ramanite-(Cs) (CsB5O6(OH)4·2H2O): theory against experiment

Volume. Calculations give 10.63 Å³/atom with r2SCAN+rVV10. Measurements give 11.28 Å³/atom (diffraction).